First-principles data

When Ga₂₆VN₂₇ [#225] is calculated with r2SCANh, the crystallographic density D_x is 7.42 g/cm^3 and the energy above the convex hull of competing phases is 469 meV atom⁻¹.
We ran r²SCAN on La₃BeAlS₇ [#173] and found that its crystallographic density D_x is 4.04 g/cm^3, its energy above the convex hull of competing phases is -1 meV atom⁻¹ and its atomisation energy per atom is 5.39 eV atom⁻¹.
When NaCl-type YSe (no spin) is calculated with r²SCAN, the crystallographic density D_x is 5.84 g/cm^3, the atomisation energy per atom is 5.33 eV atom⁻¹ and the electronic DOS g(E_F) is 0.498 per eV per atom.
When ZrSnSe₄ [#44] is calculated with r2SCAN+rVV10, the crystallographic density D_x is 5.49 g/cm^3, the energy above the convex hull of competing phases is 58 meV atom⁻¹ and the atomisation energy per atom is 4.32 eV atom⁻¹.
We ran r2SCAN+U on BaFe₁₂O₁₉ [#194] and found that its crystallographic density D_x is 5.26 g/cm^3 and its energy above the convex hull of competing phases is 0 meV atom⁻¹. Experiment gives it a density of 5.3 g/cm³ (magnetoplumbite, powder).
We ran r²SCAN on O3-NaRhO2 [R-3m] and found that its crystallographic density D_x is 6.11 g/cm^3, its energy above the convex hull of competing phases is -79 meV atom⁻¹ and its atomisation energy per atom is 4.40 eV atom⁻¹.
We ran r²SCAN on W₂AlC [#194] and found that its crystallographic density D_x is 12.85 g/cm^3, its energy above the convex hull of competing phases is 196 meV atom⁻¹, its atomisation energy per atom is 6.75 eV atom⁻¹ and its electronic DOS g(E_F) is 0.64 per eV per atom.
We ran r²SCAN on LaAuGe [#186] and found that its crystallographic density D_x is 9.48 g/cm^3, its energy above the convex hull of competing phases is -44 meV atom⁻¹, its atomisation energy per atom is 4.71 eV atom⁻¹ and its electronic DOS g(E_F) is 0.19 per eV per atom.
We ran r2SCAN+rVV10 on SrRh₄Bi₁₂ [#204] and found that its crystallographic density D_x is 10.81 g/cm^3, its energy above the convex hull of competing phases is 0 meV atom⁻¹, its atomisation energy per atom is 3.57 eV atom⁻¹ and its electronic DOS g(E_F) is 0.45 per eV per atom.
We ran r²SCAN on Ti₈Si [#12] (no spin) and found that its crystallographic density D_x is 4.70 g/cm^3, its atomisation energy per atom is 4.81 eV atom⁻¹ and its electronic DOS g(E_F) is 0.66 per eV per atom.
When rock-salt MgS [#225] is calculated with r2SCAN+rVV10, the crystallographic density D_x is 2.69 g/cm^3, the energy above the convex hull of competing phases is -847 meV atom⁻¹ and the atomisation energy per atom is 4.14 eV atom⁻¹. Experimentally, it has a density of 2.66 g/cm³ (NaCl type) and a cohesive energy of 4.04 eV per atom (with the zero-point energy taken out).
We ran r2SCAN+rVV10 on Cs₂AgNbS₄ [#70] and found that its crystallographic density D_x is 3.89 g/cm^3, its energy above the convex hull of competing phases is -35 meV atom⁻¹ and its atomisation energy per atom is 4.19 eV atom⁻¹.
When La6CoPd2 [P21/c] is calculated with r²SCAN, the crystallographic density D_x is 6.69 g/cm^3, the energy above the convex hull of competing phases is 38 meV atom⁻¹, the atomisation energy per atom is 4.43 eV atom⁻¹ and the electronic DOS g(E_F) is 1.03 per eV per atom.
When Ca₃In₂As₄ [#58] is calculated with r²SCAN, the crystallographic density D_x is 4.63 g/cm^3, the energy above the convex hull of competing phases is -17 meV atom⁻¹ and the atomisation energy per atom is 3.54 eV atom⁻¹. In experiments on Ca3In2As4 (orthorhombic), the density is 4.69 g/cm³ (calculated from X-ray cell).
When hexagonal delafossite CuScO₂ is calculated with r2SCAN+U+rVV10, the crystallographic density D_x is 4.61 g/cm^3 and the energy above the convex hull of competing phases is 7 meV atom⁻¹.
When Bi₂SiO₅ [#63] is calculated with r²SCAN, the crystallographic density D_x is 7.93 g/cm^3 and the atomisation energy per atom is 4.91 eV atom⁻¹.
When DyNi₄₇Cu₁₆ [#139] is calculated with r²SCAN, the crystallographic density D_x is 9.37 g/cm^3, the energy above the convex hull of competing phases is 89 meV atom⁻¹ and the electronic DOS g(E_F) is 0.80 per eV per atom.
When Zn2Te3O8 [C2/c] is calculated with r²SCAN, the crystallographic density D_x is 5.54 g/cm^3, the energy above the convex hull of competing phases is -15 meV atom⁻¹ and the atomisation energy per atom is 3.78 eV atom⁻¹.
We ran r²SCAN on Cr₂VO₆ [#136] and found that its crystallographic density D_x is 4.84 g/cm^3, its energy above the convex hull of competing phases is 34 meV atom⁻¹, its atomisation energy per atom is 5.55 eV atom⁻¹ and its electronic DOS g(E_F) is 0.16 per eV per atom.
We ran r²SCAN on Sr₃Ga₂O₆ [#139] and found that its crystallographic density D_x is 5.53 g/cm^3, its energy above the convex hull of competing phases is 16 meV atom⁻¹ and its atomisation energy per atom is 5.20 eV atom⁻¹.
We ran r²SCAN on Sm₅Si₃C [#193] and found that its crystallographic density D_x is 6.53 g/cm^3, its energy above the convex hull of competing phases is 65 meV atom⁻¹ and its electronic DOS g(E_F) is 0.85 per eV per atom.
We ran r2SCAN+rVV10 on Cs₄MgF₆ [#167] and found that its crystallographic density D_x is 4.71 g/cm^3, its energy above the convex hull of competing phases is 19 meV atom⁻¹ and its atomisation energy per atom is 4.14 eV atom⁻¹.
We ran r²SCAN on Ca₂MgO₃ [#164] and found that its crystallographic density D_x is 3.45 g/cm^3, its energy above the convex hull of competing phases is 80 meV atom⁻¹ and its atomisation energy per atom is 5.46 eV atom⁻¹.
We ran r2SCAN+rVV10 on Ga₁₅OsSe₄₀ [#1] and found that its crystallographic density D_x is 5.10 g/cm^3, its energy above the convex hull of competing phases is 65 meV atom⁻¹ and its atomisation energy per atom is 3.31 eV atom⁻¹.